DFT results

[AM05] manganese telluride (MnTe) in P6_3/mmc, biaxially strained by +2% in the (0001) plane: Fermi velocity averaged over the Fermi surface = 3.171 10⁵ m/s, maximum site-projected spin moment = 3.778 μB, strain-induced change in total energy = 3.381 meV/atom, mean in-plane stress σ_∥ (positive = tensile) = 1.375 GPa [experiment: MnTe (P63/mmc): ordered moment 4.62 μB (for Mn, at 2 K, by neutron diffraction, on a single crystal)]
[DFT-r2SCAN] SrPb3 in Pm-3m, biaxially strained by +3% in the (111) plane (remark: doubtful): Fermi velocity averaged over the Fermi surface = 5.252 10⁵ m/s
[DFT-PBEsol] Cu3Au-type PtNi3 (remark: doubtful): Fermi velocity averaged over the Fermi surface = 2.278 10⁵ m/s
[BLYP] TaSn in P-3m1: Fermi velocity averaged over the Fermi surface = 3.772 10⁵ m/s
[DFT-PBEsol] ordered W0.5Mo0.5N in P3m1 (remark: doubtful: the k-mesh, or the interpolation on it, may be too coarse): Fermi velocity averaged over the Fermi surface = 3.572 10⁵ m/s
[PBEsol+D3] Mg2TlAl in F-43m (remark: doubtful): Fermi velocity averaged over the Fermi surface = 8.790 10⁵ m/s
[DFT-PBE] ordered Ta0.5Nb0.5P in P3m1: Fermi velocity averaged over the Fermi surface = 2.255 10⁵ m/s
[DFT-PBE] TaNbAsP in Imm2, biaxially strained by -1.5% in the (001) plane: Fermi velocity averaged over the Fermi surface = 3.349 10⁵ m/s, strain-induced change in total energy = 8.293 meV/atom, mean in-plane stress σ_∥ (positive = tensile) = -5.186 GPa
[PBE+D3(BJ)] 1T-nickel ditelluride, biaxially strained by -1% in the (0001) plane: Fermi velocity averaged over the Fermi surface = 6.432 10⁵ m/s, strain-induced change in total energy = 1.944 meV/atom, mean in-plane stress σ_∥ (positive = tensile) = -1.481 GPa
[DFT (LDA)] barium carbide (BaC2) in I4/mmm, in the unit cell of CaC2: Fermi velocity averaged over the Fermi surface = 3.590 10⁵ m/s
[DFT (LDA)] PtZn in P63/mmc: Fermi velocity averaged over the Fermi surface = 5.385 10⁵ m/s
[DFT-PBE] B2 NiAl in Pm-3m (remark: doubtful): Fermi velocity averaged over the Fermi surface = 6.809 10⁵ m/s
[DFT-PBEsol] VTiSi2 in Cmmm, +1.5% uniaxial strain along [001] (remark: doubtful): Fermi velocity averaged over the Fermi surface = 3.260 10⁵ m/s
[MS2] TaCo2Ag in P4/mmm: Fermi velocity averaged over the Fermi surface = 3.907 10⁵ m/s
[DFT-PBE] As in Pm-3m (remark: doubtful): Fermi velocity averaged over the Fermi surface = 15.72 10⁵ m/s
[DFT-PBEsol] beta-brass (CuZn) in Pm-3m (remark: doubtful): Fermi velocity averaged over the Fermi surface = 13.48 10⁵ m/s
[PBE+D3(BJ)] CuCl2 in P4/mmm: Fermi velocity averaged over the Fermi surface = 4.180 10⁵ m/s
[DFT (LDA)] NiAs-type molybdenum mononitride (remark: doubtful): Fermi velocity averaged over the Fermi surface = 3.652 10⁵ m/s
[DFT (LDA)] AuCu3-type ScIn3 in Pm-3m, -2.4% uniaxial deformation along [111] (remark: doubtful): Fermi velocity averaged over the Fermi surface = 5.653 10⁵ m/s
[DFT (LDA)] titanium disulfide (TiS2) in P-3m1, biaxially strained by +3% in the (0001) plane: Fermi velocity averaged over the Fermi surface = 3.016 10⁵ m/s, strain-induced change in total energy = 16.86 meV/atom, mean in-plane stress σ_∥ (positive = tensile) = 5.029 GPa
[r²SCAN+D4] selenium (Se) in Pmma, under biaxial strain of +2.4% in the (100) plane, other dimensions fixed (remark: doubtful): Fermi velocity averaged over the Fermi surface = 11.11 10⁵ m/s
[LDA (VWN)] CuNi in P-6m2, at 5 GPa: Fermi velocity averaged over the Fermi surface = 3.389 10⁵ m/s
[DFT-r2SCAN] Ge2Si in I4/mmm: Fermi velocity averaged over the Fermi surface = 11.67 10⁵ m/s, ΔE (vs. Cmcm phase) = 586.7 meV/atom
[DFT-r2SCAN] zirconium nitride (ZrN) in P6_3/mmc, biaxially strained by -1.5% in the (11-20) plane (remark: doubtful): Fermi velocity averaged over the Fermi surface = 4.764 10⁵ m/s